DFT results

CdPbS2 (P-4m2, tetragonal) / r2SCAN / harmonic mean of the directional hole effective masses 0.809 m_e
zinc-blende boron phosphide (F-43m, cubic), at 10 GPa / GFN1-xTB (tight binding) / harmonic mean of the directional hole effective masses 0.243 m_e
cubic gallium phosphide, +0.8% biaxial strain in the (001) plane / AM05 / harmonic mean of the directional hole effective masses 0.206 m_e / strain energy 1.007 meV per atom / average in-plane stress (tensile positive) 1.109 GPa [experiment: unstrained GaP (F-43m): hole mass = 0.5 m_e (mean value)]
3R-copper aluminum oxide / PBEsol (remark: doubtful) / harmonic mean of the directional hole effective masses 1.953 m_e [experiment: hole mass = 0.9 m_e (delafossite 3R, single crystal, in the basal plane, 300 K, ARPES)]
wurtzite aluminum nitride, -2% biaxial strain in the (0001) plane / PBEsol / harmonic mean of the directional hole effective masses 0.860 m_e / strain energy 13.03 meV per atom / average in-plane stress (tensile positive) -9.736 GPa
zinc germanium nitride (R-3m, rhombohedral) / mBJ / harmonic mean of the directional hole effective masses 0.714 m_e
cubic aluminum antimonide / optB88-vdW / harmonic mean of the directional hole effective masses 0.164 m_e [experiment: hole mass = 0.4 m_e]
MgZnSe2 (P3m1, trigonal), +2% biaxial strain in the (0001) plane, other dimensions held / MS2 / harmonic mean of the directional hole effective masses 0.391 m_e
Zn2STe (P-4m2, tetragonal), +3.6% biaxial strain in the (001) plane / PBE / harmonic mean of the directional hole effective masses 0.258 m_e
ScAlN2 (R3m), on the lattice of GaAlN2 / rSCAN (remark: doubtful) / harmonic mean of the directional hole effective masses 3.403 m_e
beta-cristobalite silica (I-42d, tetragonal) / LDA / harmonic mean of the directional hole effective masses 3.154 m_e
AlBN2 (R3m, rhombohedral), +3% biaxial strain in the (0001) plane, other dimensions held / MS2 / harmonic mean of the directional hole effective masses 0.704 m_e / strain energy 27.29 meV per atom / average in-plane stress (tensile positive) 17.04 GPa
CdInGaTe4 (I-4, tetragonal) / RPBE / harmonic mean of the directional hole effective masses 0.203 m_e
cuprite (cuprous oxide), -1.5% biaxial strain in the (001) plane, other dimensions held / WC / harmonic mean of the directional hole effective masses 0.332 m_e / strain energy 6.734 meV per atom / average in-plane stress (tensile positive) -4.308 GPa [experiment: unstrained Cu2O (Pn-3m): hole mass = 0.58 m_e (cyclotron resonance)]
antifluorite rubidium sulfide (Fm-3m, cubic), +1.5% uniaxial strain along [001] / PBE (remark: doubtful) / harmonic mean of the directional hole effective masses 2.696 m_e
antifluorite lithium oxide / PBE / harmonic mean of the directional hole effective masses 1.339 m_e